Hg3SeS2 [Cc] | Boltzmann equation in the hybrid HSE06 (remark: k-mesh untested) | lattice thermal conductivity anisotropy ratio κ_max/κ_min at 300 K (BTE, HSE06): 1.06 | LTC in the most thermally resistive direction at 300 K from the phonon Boltzmann equation at the HSE06 level: 0.69 W/mK | average lattice thermal conductivity at 300 K from the Boltzmann transport equation (HSE06): 0.71 W/mK | average lattice thermal conductivity at 300 K for a grain size of 20 nm (HSE06): 0.488 W/mK
WCrFeO6 [P42nm], temperature: 300, mass of: W, mass: 127.6 | Boltzmann equation in the hybrid HSE06, with W's mass set to 127.6 (remark: without scattering by spins) | direction-averaged lattice thermal conductivity κ_lat at 300 K from the HSE06 phonon BTE with one element's atomic mass altered: 8.63 W/mK | largest principal value of the HSE06 BTE lattice thermal conductivity tensor at 300 K after mass substitution on one element: 8.82 W/mK | lattice thermal conductivity along the least conductive direction at 300 K (BTE, HSE06, atomic mass of one element changed): 8.25 W/mK | ratio of maximum to minimum directional lattice thermal conductivity at 300 K from the Boltzmann transport equation with HSE06 and a modified atomic mass for one element: 1.07 | HSE06-BTE mean phonon thermal conductivity κph at 300 K with no isotope disorder and the mass of one element substituted: 8.66 W/mK | a-axis phonon thermal conductivity κph at T = 300 K from HSE06 Boltzmann transport with one element's mass artificially changed: 8.82 W/mK
AlScCO [P63mc], temperature: 300, carriers: holes, doping: 19 | r2SCAN | effective PO phonon energy ħω_PO: 77 meV | longitudinal elastic constant cl (input to AMSET): 356 GPa
RuTaSb [F-43m] | Boltzmann equation in r2SCAN | ratio of coherence conductivity κc to total lattice thermal conductivity κL at 300 K (BTE with the r2SCAN functional): 0.29 % | κph anisotropy ratio (max/min, 300 K, r2SCAN-BTE): 1.00 | lattice contribution to the thermal conductivity along the least conducting axis at 300 K, calculated by solving the BTE with the r²SCAN functional: 22.42 W/mK | average phonon broadening relative to mode frequency at 300 K from the BTE with the r2SCAN functional: 0.49 % | directionally averaged lattice contribution to the thermal conductivity at 300 K (DFT, r2SCAN): 22.42 W/mK
YCuW2O8 [P2/c] | r2SCAN+rVV10 | V/N: 11.9 Å3/atom; vs experiment: volume 12.21 Å³/atom (diffraction)
GaZr3O [Cmcm] | r2SCAN | calculated energy gap: 0.00 eV
VCu2KS4 [Ama2] | a fit to the RPA's screening (on r2SCAN's bands) | inverse screening length μ: 1.25 Å⁻¹
Nd4O4Se3 [Amm2] | HSE06+D3 (remark: 4f levels left out) | calculated energy gap: 2.33 eV; vs experiment: band gap 1.87 eV (diffuse reflectance)
BaSi7P10 [P1] | PBEsol, with HSE06's band energies | acoustic-mode share of the resistance to electron transport, to the nearest 5 percent: 25 % | electron momentum scattering time: 40 fs | μe (best axis, full e–ph matrix elements): 270 cm² V⁻¹ s⁻¹ | n-type Seebeck coefficient magnitude predicted by that model for 10¹⁸ carriers/cm³: 380 uV/K | electron density-of-states effective mass (HSE06): 0.48 m_0 | abs(S) at nh = 10¹⁸ cm⁻³ (same model): 540 uV/K
Sc3AgS [Cmcm], temperature: 300 | HSE06 (remark: without scattering by electrons; metallic, and in good metals electrons carry most of the heat; the lattice part leaves out scattering by electrons, so may be too high) | κph at 300 K along the most thermally conductive direction, from the BTE at the HSE06 level: 4.91 W/mK | κL,avg (300 K, isotopically pure, BTE, HSE06): 4.18 W/mK | phonon thermal conductivity along a at 300 K from the BTE with HSE06 force constants: 4.91 W/mK | lattice thermal conductivity κb at 300 K from HSE06 BTE calculations: 2.84 W/mK | lattice thermal conductivity along the c axis at 300 K (BTE, HSE06): 4.65 W/mK
TiNi4GeO8 [Cm] | r2SCAN+U | calculated lowest direct bandgap: 1.79 eV
HfSc2N3 [P-3m1] | r2SCAN | enthalpy of formation: -2.16 eV atom⁻¹
Sn2Ga2Mg2Ca [Immm] | r2SCAN | enthalpy of formation: -0.35 eV atom⁻¹
InSbTe4(201) [C2/m] | r2SCAN+rVV10 | surface formation energy: 0.22 J/m2
Au3Mg5Ba(100) [Cmcm] | r2SCAN | WF: 3.46 eV
MnFe6Si [Cmmm], (021) surface | r2SCAN | surface formation energy: 2.48 J/m2
SrCdCl4 [I41/a], temperature: 300 | HSE06 | lattice thermal conductivity along the c axis at 300 K (BTE, HSE06): 0.72 W/mK
Sn7TiO16 [Immm] | HSE06 | V/N: 11.8 Å3/atom
Ti2Sr2BaO7 [I4/mmm] | r2SCAN | bulk modulus K: 150 GPa
NbW2C2 [R-3m] | r2SCAN | enthalpy of formation: -0.22 eV atom⁻¹
Rh2Ta [Pnma], non-spin-polarized | r2SCAN | V/N: 15.1 Å3/atom
Sc5Sb4S [I4/mmm] | r2SCAN, intrinsic part, bands filled at 300 K | r2SCAN spin Hall conductivity with spin polarization parallel to the spin current: 21 ħ/e S/cm | spin-Hall conductivity (SHC) at the r²SCAN level: -36 ħ/e S/cm
Cu2CaO4 [I41/a] | derived from AMSET without the carriers' screening of phonons (r2SCAN's bands fitted to HSE06's, with spin-orbit coupling), and from the phonons' Boltzmann equation (r2SCAN) | peak n-type ZT at 900 K with the lattice thermal conductivity scaled from 300 K: 0.121
beta-lithium phosphate | HSE06 | V/N: 9.6 Å3/atom; vs experiment: volume 9.72 Å³/atom (diffraction)